## LiNbO$_3$ (lithium metaniobate) (P2$_1$/c), -1.5% uniaxial strain along [100]
PET-OMAD-S (machine-learned potential) results
energy relative to the unstrained cell: 0.448 meV/atom
uniaxial stress, positive in tension: -0.721 GPa

## Al$_2$GaInP$_4$ (P3m1), +3% biaxial strain in the (0001) plane
r²SCAN results
volume: 22.7 Å³/atom

## SnFeSr$_2$O$_6$ (P4/mmm)
LDA results
remark: doubtful
density of states within about 0.2 eV of the Fermi level: 0.125 states/eV per atom
spin polarisation near the Fermi level: -21.63 %

## Li$_4$AsH (I4$_1$/a), -2.25% uniaxial strain along [001]
HSE06@PBE results
calculated smallest direct gap: 2.079 eV

## Ti2NbVO8 (Pmmm), +1% biaxial strain in the (100) plane
PBEsol results
longest distance from O to its first shell of neighbours: 2.021 Å
strain normal to the (100) plane: -0.722 %

## wurtzite BP (P63mc)
HSE06@PBE results
calculated band gap: 1.80 eV
experimental value: BP (F-43m): band gap 2.0 eV (300 K)

## ZnRhY$_2$ (P4/mmm), -3% biaxial strain in the (001) plane
r²SCAN results
remark: doubtful
mean Fermi velocity: 3.968 10⁵ m/s

## CuCo$_3$ (P$\bar{3}$m1), +1.5% biaxial strain in the (11-20) plane
PET-OMat-S (machine-learned potential) results
energy relative to the unstrained cell: 4.680 meV/atom
mean in-plane stress, positive in tension: 4.491 GPa

## ZrSi$_4$Ge$_5$ (I$\bar{4}$m2)
PBEsol results
density of states within about 0.2 eV of the Fermi level: 0.271 states/eV per atom

## Zn2SSe (P3m1)
SevenNet-0 (machine-learned potential) results
elastic constant C44: 22.46 GPa

## Hf$_2$CS$_2$ (I4/mmm)
optB88-vdW results
density of states within about 0.2 eV of the Fermi level: 0.092 states/eV per atom

## GeBr$_4$ (tetrabromogermane) (P$\bar{4}$3m)
r2SCAN+D3(BJ) results
density: 3.647 g/cm³
mean distance to the nearest neighbour: 2.281 Å
lattice constant a: 5.631 Å
mean distance from the Ge site to its 4 nearest neighbours: 2.281 Å

## V$_4$N (Pm$\bar{3}$m)
PBEsol results
formation energy: -0.52 eV/atom

## ordered Ge$_{0.75}$Si$_{0.25}$ (P3m1)
PBEsol0 results
calculated smallest direct gap: 1.314 eV

## TiN (titanium(III) nitride)
RPBE results
volume: 9.8 Å³/atom
experimental value: volume 9.49 Å³/atom (diffraction)

## Ti$_4$CN$_3$ (Cmmm), +0.5% biaxial strain in the (100) plane
GFN1-xTB (tight binding) results
volume: 9.4 Å³/atom

## C$_2$Si$_3$ (Cm), -3.6% uniaxial strain along [100], other dimensions held
Tersoff (force field) results
energy relative to the unstrained cell: 28.58 meV/atom
uniaxial stress, positive in tension: -22.64 GPa

## In2GaPAs2 (P3m1)
PET-OMAD-S (machine-learned potential) results
formation energy: -0.23 eV/atom

## Zr$_6$Ba$_2$BCl$_{17}$ (I4/m), -1.2% biaxial strain in the (110) plane
PBEsol results
electron effective mass: 1.94 m_e

## 4H-carborundum, +4.5% biaxial strain in the (0001) plane, other dimensions held
GW (G₀W₀@PBE) results
calculated band gap: 2.72 eV
experimental value: unstrained SiC (4H, P63mc): band gap 3.23 eV (indirect)

## SnGeSi$_4$N$_8$ (Pm), +1.2% uniaxial strain along [100]
PBE results
lattice constant a: 7.980 Å
lattice constant b: 3.034 Å
lattice constant c: 7.959 Å
density: 4.125 g/cm³
mean distance to the nearest neighbour: 1.774 Å
shortest distance from Sn to its first shell of neighbours: 1.954 Å

## švenekite (monocalcium arsenate)
PBE results
volume: 11.6 Å³/atom
experimental value: volume 10.99 Å³/atom (diffraction)

## NbVO$_4$ (Cmmm), -1.2% uniaxial strain along [100]
PBEsol results
density of states within about 0.2 eV of the Fermi level: 0.609 states/eV per atom
spin polarisation near the Fermi level: 84.35 %
largest spin moment on one atom: 1.503 μB
energy relative to the unstrained cell: 2.544 meV/atom
uniaxial stress, positive in tension: -5.469 GPa

## MoVHfSi$_6$ (P2)
PBE results
density of states within about 0.2 eV of the Fermi level: 0.352 states/eV per atom

## Mg2Cd2HgS5 (P3m1)
PBE results
hole mass (harmonic mean over directions): 0.380 m_e

## TaTiSi$_4$ (F222)
PBEsol results
lattice constant a: 4.772 Å
lattice constant b: 8.239 Å
lattice constant c: 8.581 Å
density: 6.716 g/cm³
mean distance to the nearest neighbour: 2.533 Å

## AlN (aluminium nitride) (P6$_3$/mmc)
GW (G₀W₀@PBE) results
calculated smallest direct gap: 3.963 eV
experimental value: AlN (F-43m): smallest direct gap 5.93 eV (film, spectroscopic ellipsometry)

## NiPdTi$_2$Si$_2$ (P2$_1$/m)
PET-OMat-S (machine-learned potential) results
volume: 14.1 Å³/atom

## Sn$_2$Au$_2$Ag$_3$Pd (Pm), -0.5% biaxial strain in the (010) plane
PBE results
density of states within about 0.2 eV of the Fermi level: 0.316 states/eV per atom
energy relative to the unstrained cell: 0.317 meV/atom
mean in-plane stress, positive in tension: -0.513 GPa

## SnSi$_2$C$_3$ (I$\bar{4}$m2), +2.4% biaxial strain in the (001) plane
LDA results
volume: 12.0 Å³/atom

## In$_2$Tl$_2$IClBr$_2$ (P4mm), -3.6% uniaxial strain along [110]
PBEsol results
calculated smallest direct gap: 1.319 eV

## V$_3$GeN (Cmcm), at 2.5 GPa
r²SCAN results
lattice constant a: 3.014 Å
lattice constant b: 9.970 Å
lattice constant c: 7.711 Å
density: 6.865 g/cm³
mean distance to the nearest neighbour: 2.093 Å
shortest distance from Ge to its first shell of neighbours: 2.538 Å